Computed values

With PBEsol, we obtain for Ru2Cu4Al5In3 [C2] a volume of 16 Å³ per atom.
With MACE-MPA-0 (machine-learned potential), we obtain for CuNi₂Se₄ [C2/m] a volume of 18 Å³ per atom.
Calculations on CdI2-type HfSe₂ (+3.38% shear, axes [112̄0] and [11̄00]) with GW (G₀W₀@HSE06) yield a calculated smallest valence-to-conduction band gap at the same k-point of 2.338 eV. Experimentally, unstrained HfSe2 (1T, P-3m1) has a smallest direct gap of 2.02 eV (reflectivity).
With r2SCAN, we obtain for ZrCoGe [Pnma] (uniaxial strain ∥ [010]: +1%) a volume of 15 Å³ per atom.
Calculations on La₄GeP₂Se [P2/m] with r2SCAN yield a calculated Eg of 0.0 eV.
Calculations on ordered RuSi₀.₅Ge₀.₅ [P2₁] (fixed Fe₂SiGe cell) with PBEsol (remark: doubtful: the gap is so narrow that the bands may be crossed or inverted) yield a calculated Eg of 0.1 eV. When unstrained RuSi0.5Ge0.5 (alloy, P213) is measured, the band gap is 0.2 eV (electrical transport).
Calculations on Ag3TlGa2Se6 [I-4] with OFR2 (remark: doubtful: the gap is so narrow that the bands may be crossed or inverted) yield a calculated smallest valence-to-conduction band gap at the same k-point of 0.044 eV.
With r2SCAN+rVV10, we obtain for GeH₂F₂ [C2/m] a ⟨dNN⟩ of 1.657 Å, an a of 6.209 Å and a lattice parameter b of 3.570 Å.
With PBEsol, we obtain for Cd₃SbI₃ [Pm] a volume of 40 Å³ per atom.
With HSE06, we obtain for Ag₂SbGaSe₄ [Fmm2] a calculated Eg of 0.8 eV.
Calculations on AgSe₂O₅ [C2/c] ((001) in-plane biaxial strain of -4.5%) with SevenNet-l3i5+D3(BJ) (machine-learned potential) yield a volume of 15 Å³ per atom.
With GLLB-SC, we obtain for ordered Ba₂CaSn₀.₅Ge₀.₅Te₄ [C2/m] (+4.5% shear, axes [001] and [010]) (remark: doubtful) a hole eff. mass (directional harmonic avg.) of 0.820 m0.
With PBEsol, we obtain for HfNi₂Si₂ [I4/mmm] (uniaxial strain ∥ [110]: -0.5%) a calculated Eg of 0.0 eV.
With vdW-DF-C09, we obtain for BaZn₂As₂ [P3̄m1] a calculated Eg of 0.3 eV. Experiment gives BaZn2As2 (tetragonal ThCr2Si2-type (beta), I4/mmm) a band gap of 0.23 eV (ceramic, four-probe dc conductivity).
With PBEsol, we obtain for PdNi₅ [C2/m] (alternating spin-up and spin-down (010) planes) an electronic DOS in a window of about ±0.4 eV centered on the Fermi energy of 2.237 states/eV per atom, a maximum spin magnetic moment on a single atom of 0.328 Bohr magnetons and an energy with respect to the ferromagnetically initialized state of 52.65 meV per Ni atom.
With PET-MAD-S 1.6 (machine-learned potential), we obtain for NaLiBeGeSe₄ [I4̄] (uniaxial strain ∥ [001]: +0.5%) a volume of 23 Å³ per atom.
With HSEsol, we obtain for Ba2CdBr6 [P-31m] a calculated smallest valence-to-conduction band gap at the same k-point of 4.204 eV.
With vdW-DF2, we obtain for trigonal Se [P3121] (+1.5% uniaxial strain along [11-20]) (remark: without LO-TO splitting) an ω_max(Γ) of 191 cm-1. Measurements on unstrained Se (trigonal, P3121) find a highest zone-centre phonon of 237 cm⁻¹ (A1 mode, Raman scattering).
Calculations on Ta6SiC2 [P-6] with PBEsol yield a ΔHf of -0.2 eV/atom.
With PBEsol, we obtain for ilmenite CdSnO₃ [R3̄] (at 6 gigapascals) a volume of 12 Å³ per atom.
Calculations on Sr₄ZnO₅ [I4/m] with MACE-MPA-0 (machine-learned potential) yield a lowest zone-center optical phonon frequency (negative if imaginary) of -194.8 cm-1.
Calculations on Mn₄Co₃Al [Immm] with PBEsol yield a magnetization M of 0.9 Bohr magnetons per atom.
Calculations on NiAl₃ [Pmmm] ((001) in-plane biaxial strain of -0.8%) with vdW-DF yield an electronic DOS in a window of about ±0.2 eV centered on the Fermi energy of 0.419 states/eV per atom and a mean magnitude of the group velocity on the Fermi surface of 7.661 10⁵ m/s.
With PET-OMAD-S+D3(BJ) (machine-learned potential), we obtain for C₅H₁₄ClN₃ [P2₁/c] (at 2 gigapascals) a volume of 7 Å³ per atom. As measured, C5H14ClN3 (P21/c) at ambient pressure has a volume of 8.91 Å³/atom (120 K, diffraction).
With PBEsol, we obtain for Pb₃SnHgS₅ [R3m] a volume of 24 Å³ per atom.
Calculations on VZrS₂Se₂ [C2/m] with BEEF-vdW yield an electronic DOS in a window of about ±0.2 eV centered on the Fermi energy of 0.508 states/eV per atom, a spin polarization around the Fermi energy of 84.34 % and a maximum spin magnetic moment on a single atom of 1.200 Bohr magnetons.
Calculations on MoSn₃S₆Se₂ [Pm] with MGGAC (remark: doubtful: the average over energy may be far from the value at the Fermi level itself, and can even change the other way) yield an electronic DOS in a window of about ±0.4 eV centered on the Fermi energy of 0.237 states/eV per atom.
With HSE06, we obtain for Y₂MnPt₄As₃ [P4̄m2] an electronic DOS in a window of about ±0.2 eV centered on the Fermi energy of 0.301 states/eV per atom, a spin polarization around the Fermi energy of 8.25 % and a maximum spin magnetic moment on a single atom of 4.285 Bohr magnetons.
With r2SCAN, we obtain for CeAsSb [P4/nmm] a ΔHf of -1.1 eV/atom.
Calculations on Cu₂C₃S₃ [P1̄] (at 6 gigapascals) with HSE06 yield a calculated Eg of 0.0 eV.
With vdW-DF2, we obtain for GaSF [P3m1] (at 0.5 GPa) a hole eff. mass (directional harmonic avg.) of 1.753 m0.
Calculations on Na₃NbS₂Se₂ [Cmm2] with PET-OMat-S (machine-learned potential) yield a ΔHf of -1.0 eV/atom.